Simulation summary

Formula & Symmetry & Case & Theory & Remark & Result & expt. \\
\hline
tetragonal Fe₂Y₂O₅ & #84 & - & PBEsol & - & C13 100.4 GPa; C33 354.8 GPa; C44 46.77 GPa; largest atomic spin magnetic moment 1.809 μB; Hill-averaged Poisson ratio 0.323; vL (polycrystal) 6.591 km s⁻¹ & - \\
TiCr2NbO8 & C222 & at 6 GPa & MS2 & - & average DOS within approximately ±0.4 eV of the Fermi level 0.153 states/eV per atom; near-EF spin polarization 99.98 %; largest atomic spin magnetic moment 2.388 μB & - \\
monoclinic Al₄Pt₂Mg₃ & #12 & - & SevenNet-0 (machine-learned potential) & - & wavenumber of the lowest-lying optical phonon at the Brillouin zone centre (negative if imaginary) 57.63 cm-1 & - \\
trigonal Ta₂Pd₃S₈ & #164 & - & HSE06+D3(BJ) & - & calculated bandgap 2.0 eV & - \\
3R graphite (carbon) & - & +1.5% axial strain in the [112̄0] direction & r2SCAN+rVV10 & - & average volume per atom 9 Å³ per atom & unstrained C (R-3m): volume = 8.74 Å³/atom (diffraction) \\
rhombohedral SbBSe & #166 & - & HSE06 & - & average DOS within approximately ±0.2 eV of the Fermi level 0.106 states/eV per atom & - \\
cubic CuCo₄Ta & #216 & - & PBEsol & - & compression modulus 243 GPa & - \\
trigonal Ga₂InTeSe₂ & #156 & - & HSE06+D3 & - & calculated minimum direct energy gap 0.980 eV & - \\
monoclinic ordered Rb₂Te₀.₅S₀.₅Se₂ & #8 & - & GLLB-SC & - & calculated minimum direct energy gap 2.054 eV & - \\
monoclinic HgIn₄S₃ & #13 & - & LDA & doubtful: it includes the strain energy of another functional's geometry & E_form -0.6 eV atom⁻¹ & - \\
Cr3Si-type PtV₃ & - & under an applied pressure of 1.5 GPa & r²SCAN & - & average volume per atom 14 Å³ per atom & PtV3 (Pm-3n) at ambient pressure: volume = 13.89 Å³/atom (diffraction) \\
monoclinic ordered Hg₀.₅Zn₀.₅Se & #8 & - & HSE06 & - & calculated bandgap 0.8 eV & - \\
Cu2ZnGeTe3Se & Amm2 & Cm order with 42% unlike pairs & r²SCAN & - & density ρ 5.839 g/cm3; average nearest-neighbor distance 2.504 Å; lattice constant a 8.361 Å; unit-cell parameter b 8.400 Å; c-axis lattice parameter 11.77 Å & - \\
tetragonal AlCoRuV & #99 & - & mBEEF & - & E_form -0.6 eV atom⁻¹ & - \\
Pd2Li13 & P-1 & - & r²SCAN & - & density ρ 1.925 g/cm3; average nearest-neighbor distance 2.667 Å; lattice constant a 5.364 Å; unit-cell parameter b 7.155 Å; c-axis lattice parameter 7.514 Å; average Li-site bond length (12 nearest neighbors) 2.952 Å & - \\
tetragonal ordered Zr₀.₈Ti₀.₂Mg & #123 & biaxial ε∥ = -1%, (001) plane & r²SCAN & - & average volume per atom 21 Å³ per atom & - \\
cubic Na₂LiF₄ & #227 & - & r²SCAN & - & average DOS within approximately ±0.4 eV of the Fermi level 1.768 states/eV per atom & - \\
rhombohedral PbNiBr₆ & #148 & - & PBEsol & - & E_form -0.6 eV atom⁻¹ & - \\
monoclinic PbH₄O₂Br₂ & #12 & - & SG4 & - & average volume per atom 21 Å³ per atom & - \\
tetragonal Ga₅H₉ & #107 & - & rev-vdW-DF2 & - & median optical transition energy E_med 4.933 eV & - \\
tetragonal K₃AlF₆ (potassium hexafluoroaluminate) & #87 & - & HSE06 & - & calculated minimum direct energy gap 8.762 eV & - \\
TiNbSb & I4mm & - & PBEsol & - & average DOS within approximately ±0.2 eV of the Fermi level 0.621 states/eV per atom; average vF 3.703 10⁵ m/s; arithmetic mean of the Voigt and Reuss shear moduli 82.40 GPa; Hill-averaged Young's modulus 209.0 GPa; C11 230.8 GPa; C12 110.4 GPa & - \\
InMnRh2 & P4/mmm & - & PBEsol & - & net spin moment 1.1 μB per atom & - \\
orthorhombic Re₂U & - & biaxial ε∥ = +3%, (001) plane & PBEsol & - & average volume per atom 18 Å³ per atom & unstrained Re2U (Cmcm): volume = 18.12 Å³/atom (diffraction) \\